{"compound": "VTi2Si3", "space_group": "Amm2", "system": "biaxially strained by +0.8% in the (100) plane", "method": "PBEsol", "calculated band gap [eV]": 0.00}
{"compound": "Sn2InAg", "space_group": "P4/mmm", "method": "LDA", "enthalpy of formation [eV per atom]": 0.02}
{"compound": "Mo2NbC", "space_group": "Cmcm", "method": "r2SCAN+SOC", "enthalpy of formation [eV per atom]": -0.07}
{"compound": "ordered MoGe0.5Si1.5", "space_group": "P4/nmm", "method": "r2SCAN", "bulk resistivity at room temperature [μΩ·cm]": 17.9}
{"compound": "InLi2", "space_group": "I4/mmm", "method": "r2SCAN", "mean atomic volume [Å³/atom]": 18.3}
{"compound": "TaSiC2", "space_group": "P6_3mc", "method": "PBEsol", "remark": "without LO-TO splitting", "highest optical phonon frequency at Γ [cm^-1]": 711}
{"compound": "AlCu2Pt", "space_group": "P4/mmm", "method": "r2SCAN", "C13 [GPa]": 144.3, "C33 [GPa]": 233.3, "C44 [GPa]": 86.12, "Poisson's ratio (Hill)": 0.343, "speed of sound (longitudinal, polycrystalline) [km s⁻¹]": 4.900, "transverse sound velocity vt of the polycrystalline aggregate [km s⁻¹]": 2.397}
{"compound": "ordered Cd0.2Zn0.8S", "space_group": "R3m", "method": "Stillinger-Weber (force field)", "G_Hill [GPa]": 29.28, "Hill Young's modulus EH [GPa]": 78.24, "C11 [GPa]": 121.8, "C12 [GPa]": 56.10, "C13 [GPa]": 58.26, "C33 [GPa]": 126.6}
{"compound": "La4GePTe2", "space_group": "P2/m", "method": "HSE06", "enthalpy of formation [eV per atom]": -1.70}
{"compound": "RbKTe", "space_group": "F-43m", "method": "PET-OMAD-S (machine-learned potential)", "speed of sound (longitudinal, polycrystalline) [km s⁻¹]": 2.615, "transverse sound velocity vt of the polycrystalline aggregate [km s⁻¹]": 1.445, "θD from the mean sound velocity [K]": 132.6}
{"compound": "Pb2ScNaO6", "space_group": "R3", "system": "+1% biaxial strain parallel to (10-10), zero out-of-plane strain", "method": "r2SCAN", "remark": "without LO-TO splitting", "highest optical phonon frequency at Γ [cm^-1]": 573}
{"compound": "ruthenium diselenide", "space_group": "P4_2/mnm", "method": "HSE06", "enthalpy of formation [eV per atom]": -0.22, "experimental value": "RuSe2 (Pa-3): formation enthalpy = -162.1 kJ/mol (298.15 K, static decomposition pressures)"}
{"compound": "GaZn3Ca", "space_group": "I4mm", "method": "PET-OMat-S (machine-learned potential)", "mean atomic volume [Å³/atom]": 19.5}
{"compound": "ordered Mg0.5Hg0.5S", "space_group": "P3m1", "system": "under uniaxial strain of +2.25% in the [1-100] direction, other dimensions fixed", "method": "r2SCAN", "calculated band gap [eV]": 0.87}
{"compound": "ordered Ti0.5Zr0.5Mo2", "space_group": "F-43m", "method": "HSE06", "softest optical mode frequency at q = 0 (negative if unstable) [cm^-1]": 186.3}
{"compound": "Cd2Mg2Ca", "space_group": "I4/mmm", "method": "r2SCAN", "enthalpy of formation [eV per atom]": -0.19}
{"compound": "BiLi2CsBr6", "space_group": "R-3", "system": "biaxially strained by -1% in the (10-10) plane", "method": "HSE06", "calculated minimum direct energy gap [eV]": 4.300}
{"compound": "Zn6In3MgCa2", "space_group": "I4mm", "method": "r2SCAN", "mean atomic volume [Å³/atom]": 20.8}
{"compound": "CaAl2Cu4", "space_group": "I4/mmm", "method": "r2SCAN", "mass per unit volume [g/cm^3]": 5.551, "average nearest-neighbor distance ⟨dNN⟩ [angstrom]": 2.521, "unit cell dimension a [angstrom]": 6.350, "cell length c [angstrom]": 5.167, "average of the 10 shortest interatomic distances from the Al site [angstrom]": 2.632}
{"compound": "Ge3TeSe8", "space_group": "R-3m", "method": "rVV10", "bulk modulus K [GPa]": 35}
{"compound": "SnGeSi6", "space_group": "Pmm2", "system": "+4.5% shear strain between [010] and [001]", "method": "r2SCAN", "remark": "without LO-TO splitting", "highest optical phonon frequency at Γ [cm^-1]": 492}
{"compound": "AuNiPt8", "space_group": "P4/m", "method": "HSE06", "electronic density of states near the Fermi level (within about 0.4 eV) [states/eV per atom]": 0.521, "degree of spin polarisation around EF [%]": -26.85, "max. atomic spin moment ms [Bohr magnetons]": 1.479}
{"compound": "InNiBa", "space_group": "P6_3/mmc", "method": "r2SCAN", "electronic density of states near the Fermi level (within about 0.2 eV) [states/eV per atom]": 0.851, "direction-averaged Drude plasma frequency [eV]": 4.083, "bare in-plane plasma frequency ωp,ab [eV]": 4.491, "unscreened plasma frequency along c [eV]": 3.111, "direction-averaged ρλ [10⁻¹⁶ Ω m²]": 16.00, "resistivity–mean free path product in the basal plane [10⁻¹⁶ Ω m²]": 14.35}
{"compound": "tetradymite-type Bi2Se2Te", "system": "applied [1-100]–[11-20] shear of +2.4%", "method": "GFN1-xTB (tight binding)", "remark": "without LO-TO splitting", "highest optical phonon frequency at Γ [cm^-1]": 207, "experimental value": "unstrained Bi2Se2Te (rhombohedral tetradymite-type, R-3m): highest zone-centre phonon = 159 cm⁻¹ (300 K, polarised micro-Raman)"}